Calculated properties

| Formula | Symmetry | System | Method | Remark | Result | expt. |
|---|---|---|---|---|---|---|
| SrNaSb | No. 216 | - | DFT-PBEsol | - | effective mass of electrons 0.18 mₑ | - |
| Nb2NiPtGe2 | Pmc21 | 1 + 1 superlattice | DFT (r2SCAN) | - | mean atomic volume 15.1 Å3/atom | - |
| AuNi2YLa | No. 38 | 3 + 3 superlattice | DFT-PBEsol | - | density of states within about 0.4 eV of the Fermi energy 0.730 states/eV per atom | - |
| Fe6WMo | No. 38 | 1 + 1 superlattice | DFT (r2SCAN) | doubtful | mass per unit volume 10.14 g/cm³; avg. NN distance rNN 2.506 Å; cell parameter a 4.130 Å; unit-cell edge length b 5.875 Å; c-axis length 8.300 Å; average distance between Mo and its 14 nearest neighbours 2.717 Å | - |
| AlNi2Si2 | No. 164 | - | v2-sregTM | - | calculated VBM–CBM gap 0.00 eV | - |
| Li2Se2AsPS2 | No. 6 | 1 + 1 superlattice | DFT (LDA) | - | bulk modulus 42 GPa | - |
| Hf4PdCu | Cmmm | - | DFT-PBEsol | - | density of states within about 0.4 eV of the Fermi energy 0.633 states/eV per atom | - |
| Pd4Ag2AlGa | Pmmm | 1 + 1 superlattice | hybrid DFT (HSE06) | - | density of states within about 0.4 eV of the Fermi energy 0.245 states/eV per atom | - |
| Zn2VSe2S2 | C2 | 1 + 1 superlattice | optPBE-vdW | - | net magnetic moment μ 0.14 Bohr magnetons per atom | - |
| FeMoV6 | No. 200 | - | LAK | - | density of states within about 0.4 eV of the Fermi energy 0.992 states/eV per atom | - |
| AlB2-type NbB2 | P6/mmm | - | RPA@r²SCAN | - | E_form -0.74 eV/atom | formation enthalpy -181 kJ/mol (298 K, direct synthesis calorimetry) |
| TiNi4 | R-3m | - | DFT-PBEsol | - | E_form -0.01 eV/atom | - |
| Pb3Fe2Mn4Ge3 | No. 47 | 1 + 1 superlattice | DFT-PBEsol | - | mean atomic volume 16.7 Å3/atom | - |
| AmLaI6 | No. 147 | 2 + 2 superlattice | DFT-PBEsol | - | net magnetic moment μ 0.75 Bohr magnetons per atom | - |
| HgAuCsTeSe | No. 51 | 2 + 2 superlattice | hybrid DFT (HSE06) | - | E_form -0.61 eV/atom | - |
| Ag2AsPSe2 | No. 11 | 1 + 1 superlattice | hybrid DFT (HSE06) | doubtful: it includes the strain energy of another functional's geometry | E_form -0.11 eV/atom | - |
| SnGeSe4 | P2221 | 4 + 4 superlattice | DFT-PBEsol | - | E_form -0.24 eV/atom | - |
| CoLaGeP | No. 129 | - | HISS | - | calculated VBM–CBM gap 0.00 eV | - |
| SbRh3 | No. 221 | - | OFR2 | - | calculated VBM–CBM gap 0.00 eV | - |
| Co3Pt | Pmmn | - | DFT-PBEsol | - | mean atomic volume 11.7 Å3/atom | - |
| GaFeCo2 | No. 225 | - | DFT (r2SCAN) | - | mean atomic volume 11.4 Å3/atom | volume 11.80 Å³/atom (diffraction) |
| NiCo | No. 129 | 4 + 4 superlattice | DFT (r2SCAN) | - | net magnetic moment μ 1.27 Bohr magnetons per atom | NiCo (alloy, Fm-3m): saturation moment per atom 1.235 μB (magnetic induction) |
| SnAg2AsP | No. 13 | 2 + 2 superlattice | DFT (r2SCAN) | - | mass per unit volume 7.114 g/cm³; avg. NN distance rNN 2.646 Å; cell parameter a 7.269 Å; unit-cell edge length b 8.004 Å; c-axis length 7.066 Å; interaxial angle β in the conventional cell 90.04 ° | - |
| YOs2 | Fd-3m | - | DFT (r2SCAN) | - | bulk modulus 224 GPa | - |
| tantalum(IV) telluride | No. 187 | - | rVV10 | - | calculated VBM–CBM gap 0.00 eV | TaTe2 (C2/m): band gap 0 eV (metallic, no gap) |
| Pt2Nb | No. 71 | - | DFT (r2SCAN) | - | E_form -0.78 eV/atom | - |
| indium(II) selenide | No. 58 | - | r²SCAN+D4 | - | effective mass of electrons 0.22 mₑ | InSe (phase not stated): electron mass 0.143 m_e |
| Hg3Cd3S4Se2 | No. 1 | 1 + 1 superlattice | TASK | - | strong-absorption edge at α = 10 × 10⁴ cm⁻¹ 2.395 eV; reflectance (589 nm) 20.22 %; 589 nm refractive index 2.584; optical extinction coefficient at a wavelength of 589 nm 0.333; 193 nm refractive index 2.384; optical extinction coefficient at a wavelength of 193 nm 0.714 | - |
| SnHf2 | No. 139 | - | MACE-MPA-0 (machine-learned potential) | - | E_form -0.29 eV/atom | - |
| Ga2Se2S | No. 109 | - | DFT (r2SCAN) | - | mass per unit volume 3.964 g/cm³; avg. NN distance rNN 2.306 Å; cell parameter a 7.004 Å; c-axis length 11.26 Å; average distance between S and its 2 nearest neighbours 2.231 Å | - |
| Pb2AgMgLa4 | No. 123 | 1 + 1 superlattice | DFT-PBEsol | - | density of states within about 0.4 eV of the Fermi energy 0.876 states/eV per atom; G_VRH 16.79 GPa; aggregate Young's modulus Y (VRH) 45.44 GPa; Poisson's ratio (Voigt–Reuss–Hill average) 0.353; longitudinal wave velocity of the polycrystalline aggregate 3.086 km s⁻¹; transverse sound velocity vt of the polycrystalline aggregate 1.469 km s⁻¹ | - |
| V2Ru3Ir3 | R-3m | 2 + 2 superlattice | DFT-PBEsol | - | mean atomic volume 13.5 Å3/atom | - |